{"compound": "YRhSn", "space_group": "Pnma", "method": "DFT-r2SCAN", "average volume per atom [A^3/atom]": 21.5}
{"compound": "K4OI2", "space_group": "I4/mmm", "method": "r²SCAN+rVV10", "average volume per atom [A^3/atom]": 33.6}
{"compound": "Mo-Ga compound MoGa", "space_group": "P4/nmm", "method": "DFT-r2SCAN", "average volume per atom [A^3/atom]": 15.2}
{"compound": "Mg-Ru-Zn compound Mg12RuZn6", "space_group": "R-3", "method": "DFT-r2SCAN", "average volume per atom [A^3/atom]": 18.7}
{"compound": "Ag-Au-Zn compound Ag4AuZn2", "space_group": "Pbam", "method": "DFT-r2SCAN", "average volume per atom [A^3/atom]": 16.9}
{"compound": "Nb2PdGa", "space_group": "P4/mmm", "method": "DFT-r2SCAN", "average volume per atom [A^3/atom]": 16.2}
{"compound": "Y-Co-Ni compound Y3Co4Ni2", "space_group": "P-6m2", "method": "DFT-r2SCAN", "average volume per atom [A^3/atom]": 17.5}
{"compound": "Heusler ErAg2In", "observed": "volume 20.37 Å³/atom (diffraction)", "method": "DFT-r2SCAN", "average volume per atom [A^3/atom]": 20.5}